{"compound": "NpBi3", "space_group": "I4/mmm", "method": "r2SCAN", "share of sunlight that a flat surface absorbs [%]": 33, "transmittance of daylight through a film 10 nm thick [%]": 25, "plasmonic quality −ε1/ε2 at 633 nm": 0.50, "reflectance at 633 nm [%]": 64, "redness a* less yellowness b*": 2.9}
{"compound": "SnNbTi₂", "space_group": "Cmcm", "method": "PBEsol", "shear modulus [GPa]": 61, "Young's modulus [GPa]": 159}
{"compound": "GaCdSbS", "space_group": "R3m", "method": "r2SCAN+rVV10", "formation energy [eV/atom]": -0.48}
{"compound": "FeKO₂", "space_group": "I4̄2d", "system": "(101) face", "method": "r2SCAN", "remark": "may be polar", "surface energy [J/m2]": 0.86}
{"compound": "Zn₂HgTe₃", "space_group": "Imm2", "method": "r2SCAN", "volume [Å³/atom]": 30.6}
{"compound": "X2-Sc2SiO5", "space_group": "C2/c", "method": "r2SCAN0", "calculated band gap [eV]": 7.60}
{"compound": "ordered Ga₀.₅Al₁.₅O₃", "space_group": "R3", "method": "r2SCAN+U", "largest coupling of a longitudinal thickness vibration [%]": 0.2, "largest longitudinal piezoelectric strain coefficient [pC/N]": 0.8, "largest longitudinal piezoelectric stress coefficient [C/m²]": 0.31, "largest transverse coefficient e31,f of a clamped film [C/m²]": 0.24, "largest longitudinal piezoelectric voltage coefficient [mV m/N]": 8.5, "largest harvesting figure e31,f²/ε [GPa]": 0.6}
{"compound": "CsYSe₂O₆", "space_group": "Pa3̄", "method": "r2SCAN", "calculated band gap [eV]": 4.61}
{"compound": "In₃Pr₂Ca", "space_group": "P4/mmm", "method": "r2SCAN, with independent particles", "film's extinction coefficient k at 365 nm": 2.87, "film's refractive index n at 365 nm": 1.55}
{"compound": "MnMg₂F₆", "space_group": "P3̄1m", "method": "r2SCAN+U", "bulk modulus [GPa]": 95}
{"compound": "TaPd2", "space_group": "Immm", "method": "r2SCAN, Reuss's bound at 300 K", "Reuss bulk modulus at 300 K by r2SCAN [GPa]": 211.9}
{"compound": "MgK₆Te₄", "space_group": "P6₃mc", "method": "DD-r2SCANH with spin-orbit coupling", "calculated band gap [eV]": 3.50}
{"compound": "AgAl3As2Te2", "space_group": "P-4m2", "system": "start: r²SCAN", "method": "G₀W₀@r2SCAN", "least direct gap by G0W0 from r2SCAN [eV]": 2.00, "excess of the least direct gap over the band gap by G0W0 from r2SCAN [eV]": 0.10}
{"compound": "C₂F₄", "space_group": "P2₁/c", "system": "(110) face", "method": "r2SCAN+rVV10", "surface energy [J/m2]": 0.13}
{"compound": "Hg₂Ge₂AsP₃", "space_group": "C2", "method": "r2SCANh", "magnetic moment [μB/atom]": 0.00}
{"compound": "HfSe₃", "space_group": "P2₁/m", "measured": "optical gap = 1.02 eV (ZrSe3 type, diffuse reflectance spectroscopy)", "method": "evGW0", "calculated band gap [eV]": 1.31}
{"compound": "NaZnAs", "space_group": "P4/nmm", "method": "r2SCAN", "lattice thermal conductivity in r2SCAN with dispersion forces at 300 K in the best direction [W/(m K)]": 3.09}
{"compound": "FeRb₃O₃", "space_group": "C2/m", "method": "r2SCAN+U", "formation energy [eV/atom]": -1.59}
{"compound": "HfHoB₄", "space_group": "P6/mmm", "system": "(101̄2) face", "method": "r2SCAN", "surface energy [J/m2]": 2.54}
{"compound": "AlZn₂AgSe₄", "space_group": "I4̄", "method": "DD-RSH-CAM with spin-orbit coupling", "calculated band gap [eV]": 2.61}
{"compound": "θ-Ni2Si", "space_group": "P63/mmc", "measured": "volume = 10.51 Å³/atom (diffraction)", "method": "r2SCAN", "volume [Å³/atom]": 10.7}
{"compound": "Ga₂Ge₂O₇", "space_group": "C2/c", "method": "HSE06", "formation energy [eV/atom]": -1.80}
{"compound": "cristobalite-like GeSe₂", "space_group": "I4̄2d", "method": "r2SCAN+rVV10", "lattice thermal conductivity in its best direction at 300 K by the Boltzmann equation in r2SCAN [W/(m K)]": 4.75}
{"compound": "Ga₂CuAsS₂", "space_group": "I4̄m2", "method": "HISS", "calculated band gap by HISS [eV]": 1.62, "calculated excess of the least direct gap over the band gap by HISS [eV]": 0.00}